Simulation summary

HfTi3Si8 [C222] by LAK → calculated band gap Eg 0.00 eV
neodymium monosulfide [No. 225], under uniaxial strain of +2.4% in the [001] direction by PBE → near-Fermi-level density of states (DOS, window half-width ≈ 0.2 eV) 1.869 states/eV per atom, mean Fermi velocity ⟨vF⟩ 1.273 10⁵ m/s, spin polarisation near the Fermi level 84.95 %, max. atomic spin moment ms 3.379 μ_B, strain-induced change in total energy 6.772 meV atom⁻¹, uniaxial stress σ (positive in tension) 3.408 GPa
SnPdAg₂ [No. 6] by PBEsol → near-Fermi-level density of states (DOS, window half-width ≈ 0.2 eV) 0.358 states/eV per atom
tetragonal tin(II) oxide, P4/nmm starting geometry by LDA (remark: doubtful: it includes the strain energy of another functional's geometry) → ΔHf -1.54 eV per atom [measured: formation enthalpy -285.8 kJ/mol (298 K)]
C2Si3O10 [C2] by r2SCAN → calculated density 1.984 g/cc, mean nearest-neighbour (NN) spacing 1.476 angstrom, length of lattice vector a 8.922 angstrom, cell length b 10.95 angstrom, c lattice constant 6.271 angstrom, conventional unit-cell parameter β 132.8 °
AuCu3-type In₃Y by LDA (remark: doubtful) → near-Fermi-level density of states (DOS, window half-width ≈ 0.2 eV) 0.468 states/eV per atom, mean Fermi velocity ⟨vF⟩ 6.374 10⁵ m/s
SnVS₄ [No. 65], 6 GPa by PBE → near-Fermi-level density of states (DOS, window half-width ≈ 0.2 eV) 0.316 states/eV per atom, spin polarisation near the Fermi level 63.29 %, max. atomic spin moment ms 1.052 μ_B
MgZnO2 [R3m], -1.2% biaxial strain in the (0001) plane by LDA → strain-induced change in total energy 2.762 meV atom⁻¹, half-trace of the in-plane stress tensor (compression negative) -3.243 GPa
In₄Au₃ [No. 139] by PET-OMat-S (machine-learned potential) → volume per atom 22.6 Å^3/atom
Pt₃TiSe₈ [No. 12], biaxial ε∥ = -1.2%, (100) plane by rev-vdW-DF2 → volume per atom 21.2 Å^3/atom
ordered InGa₀.₅Al₀.₅O₃ [No. 187], biaxial ε∥ = -1%, (112̄0) plane by LDA → electron effective mass 0.24 m_0
TlCe₃ [No. 221] by PBEsol → calculated density 9.928 g/cc, mean nearest-neighbour (NN) spacing 3.331 angstrom, length of lattice vector a 4.710 angstrom, average Tl-site bond length (12 nearest neighbors) 3.331 angstrom
ordered SnTe₁.₅Se₀.₅ [No. 166] by PBEsol (remark: doubtful) → near-Fermi-level density of states (DOS, window half-width ≈ 0.4 eV) 0.553 states/eV per atom
rock-salt germanium carbide [No. 225] by SevenNet-0 (machine-learned potential) → volume per atom 10.4 Å^3/atom
YF3 [P-3m1] by RPBE → volume per atom 15.3 Å^3/atom [measured: YF3 (Pnma): volume 11.95 Å³/atom (diffraction)]
AlZr₆SiC₄ [No. 187] by PBE → calculated density 5.762 g/cc, mean nearest-neighbour (NN) spacing 2.404 angstrom, length of lattice vector a 3.341 angstrom, c lattice constant 19.39 angstrom, first-shell ⟨d⟩ at the Zr site 2.329 angstrom
columbite-type tin(IV) oxide, biaxial ε∥ = +1%, (010) plane by PET-MAD-S 1.6 (machine-learned potential) → strain-induced change in total energy 2.248 meV atom⁻¹, half-trace of the in-plane stress tensor (compression negative) 3.123 GPa
fluorite CdF2 [Fm-3m] by PBEsol → lowest ω_opt(Γ) (< 0 if imaginary) 223.2 cm^-1, ε∞ (isotropic average) 2.867, orientationally averaged refractive index in the long-wavelength limit 1.693, ne − no 0.000 [measured: electronic permittivity 2.4, refractive index 1.56 (at 589 nm, 298 K)]
VWC₂ [No. 25], biaxial ε∥ = -0.75%, (100) plane by revPBE → volume per atom 10.0 Å^3/atom
KBiTi2O6 [Fm-3m], at 6 GPa by r2SCAN (remark: doubtful) → hole effective mass (harmonic mean over directions) 1.385 m_0
ZrSe2, sheet by MACE-MPA-0 (machine-learned potential) (remark: without LO-TO splitting) → highest-frequency Γ mode without LO–TO splitting 236 cm^-1
WMoS4, sheet by GLLB-SC → hole effective mass (harmonic mean over directions) 0.477 m_0
Bi₂Sn₆AuNi [No. 5], biaxial ε∥ = -1.5%, (010) plane by PBEsol → volume per atom 24.2 Å^3/atom
bismuth vanadium tetraoxide [No. 65] by PBEsol → volume per atom 12.7 Å^3/atom [measured: BiVO4 (Pbcn): volume 13.51 Å³/atom (diffraction)]